First-principles data

[SCAN] ordered Ba₀.₅Sr₀.₅Zn₂ (P6/mmm, hexagonal), using the BaSrAu₄ cell parameters: density of electronic states g(E) within roughly 0.2 eV on either side of the Fermi level = 0.855 states/eV per atom
[HSE06@PBE] vacancy-ordered double perovskite Cs2PtBr6 (Fm-3m): computed minimum direct energy gap = 2.396 eV; vs measured: optical gap 1.88 eV (powder)